Computed values

## Z phase (NbCrN)
MACE-MPA-0 (machine-learned potential) results
lowest zone-center optical phonon frequency (negative if imaginary): 116.6 cm⁻¹

## TiGaSi (Cmcm)
PBEsol+DMFT results
calculated band-gap energy: 0.0 eV

## Mg2Hg2ZnS5 (Cm)
DFT-HSE06 results
B_0: 62 GPa

## orthorhombic ZnGeO3 (zinc metagermanate) (Amm2)
PBE0+SOC results
V/N: 14 Å³/atom

## tetragonal Mn2 Sc1 Si2 (I4/mmm), keeping the ErMn2Si2 lattice
optB88-vdW+U results
total magnetic moment per atom: 0.7 μB per atom

## orthorhombic Ba1 Sb2 Sr1 Zn1 (Cmc2_1)
DFT-PBEsol results
enthalpy of formation: -0.9 eV per atom

## orthorhombic O8 Pb1 Si2 Sn1 (Cmm2)
DFT (LDA) results
average electron effective mass: 0.23 m0

## monoclinic barium carbonate
DFT-r2SCAN results
B_0: 50 GPa
observed: BaCO3 (witherite, Pnma): bulk modulus 50 GPa (diamond-anvil direct volume measurement)

## cubic Ba1 Ca1 Fe1 Se6 Sr1 (F-43m)
DFT-PBEsol results
enthalpy of formation: -1.0 eV per atom

## rhombohedral Cd3 Mg1 Se1 Te3 (R3m)
DFT-HSE06 results
calculated E_g (direct): 1.651 eV

## ScLaO3 (C2/c)
DFT-r2SCAN results
static k value: 35
observed: ScLaO3 (Pnma): static permittivity 30 (298 K)

## Ga2Al2As3Sb (Cmm2)
DFT (LDA) results
V/N: 24 Å³/atom

## trigonal LiGaTe2 (lithium gallium telluride) (P3m1)
PET-OMat-S (machine-learned potential) results
enthalpy of formation: -0.4 eV per atom

## monoclinic Ag2 Al2 Se3 Te1 (C2), biaxially strained by -3% in the (001) plane, cell otherwise fixed
DFT-r2SCAN results
calculated band-gap energy: 1.9 eV

## rhombohedral As2 Ge1 Te4 (R-3m)
r²SCAN+rVV10 results
V/N: 28 Å³/atom

## triclinic Al2 Au2 S2 Se1 Te1 (P1)
DFT-r2SCAN results
remark: without LO-TO splitting
highest phonon wavenumber at q = 0 (without LO–TO splitting): 428 cm⁻¹

## monoclinic Ag1 Au2 I1 Se3 Te1 (Cm)
DFT-PBEsol results
calculated band-gap energy: 0.4 eV

## tetragonal Cr1 Cu2 S4 (I-42m), external pressure of 4 GPa
r²SCAN+rVV10 results
V/N: 18 Å³/atom

## hexagonal boron nitride, sheared by +4.5% between the [0001] and [1-100] axes
rev-vdW-DF2 results
remark: doubtful: the differences between the cells may be largely numerical noise or rounding; without LO-TO splitting
highest phonon wavenumber at q = 0 (without LO–TO splitting): 1351 cm⁻¹
observed: unstrained BN (hexagonal, AA' stacking, P63/mmc): highest zone-centre phonon 1366 cm⁻¹ (Raman spectroscopy)

## rhombohedral Bi2 Sc3 (R-3m)
r²SCAN-L results
electronic DOS in a window of about ±0.2 eV centered on the Fermi energy: 1.108 states/eV per atom

## Nb4AsP3 (C2), +1.5% biaxial strain in the (001) plane, other dimensions held
PET-OMat-S (machine-learned potential) results
total energy per atom referenced to zero strain: 9.749 meV per atom
mean in-plane stress σ_∥ (positive = tensile): 6.035 GPa

## orthorhombic Au3 Ba2 Ga1 (Pmm2)
PET-OMAD-S (machine-learned potential) results
modulus of rigidity (Hill average): 16.44 GPa
E_Hill: 44.20 GPa
Poisson's ratio from the Hill-averaged bulk and shear moduli: 0.344
longitudinal sound velocity v_l (polycrystalline): 2.698 km/s
polycrystalline shear wave velocity: 1.316 km/s
Debye characteristic temperature from elastic data: 146.3 K

## Co2AgAl3 (P4/mmm)
DFT-HSE06 results
calculated band-gap energy: 0.0 eV

## monoclinic S1 Se3 Te1 Zn5 (Cm), biaxial ε_∥ = +2%, (001) plane
CHGNet 0.3.0 (machine-learned potential) results
V/N: 24 Å³/atom

## triclinic Hf1 O6 Pb2 Zr1 (P1)
DFT-r2SCAN results
remark: doubtful: the cells may differ in a second way, such as a distortion that only some of them made, so their differences needn't come from the stated change
mean clamped-ion dielectric constant: 5.452

## BaGeAs (P-6m2)
DFT-PBEsol results
isotropically averaged Drude plasma energy: 4.617 eV
Drude plasma frequency for light polarized in the basal plane: 5.016 eV
bare c-axis plasma frequency ω_p,c: 3.689 eV
directionally averaged resistivity–mean free path product: 17.93 10⁻¹⁶ Ω m²
resistivity–mean free path product in the basal plane: 15.74 10⁻¹⁶ Ω m²
c-axis resistivity–mean free path product: 24.86 10⁻¹⁶ Ω m²

## CsLiPdO2 (C2/m)
DFT-PBEsol results
average electron effective mass: 0.61 m0

## tetragonal Ge2 Ta1 V2 Zr1 (P4mm)
DFT-PBEsol results
remark: without LO-TO splitting
highest phonon wavenumber at q = 0 (without LO–TO splitting): 327 cm⁻¹

## orthorhombic Al1 B2 In1 N4 (Pmm2)
PET-OMat-S (machine-learned potential) results
V/N: 9 Å³/atom

## rhombohedral Fe1 O3 Sc1 (R-3c)
DFT-HSE06 results
calculated band-gap energy: 2.3 eV

## cubic Al1 Ba1 Pt4 (F-43m)
DFT-HSE06 results
enthalpy of formation: -0.6 eV per atom

## AuPd2In (P4/mmm)
DFT (LDA) results
lowest zone-center optical phonon frequency (negative if imaginary): 103.7 cm⁻¹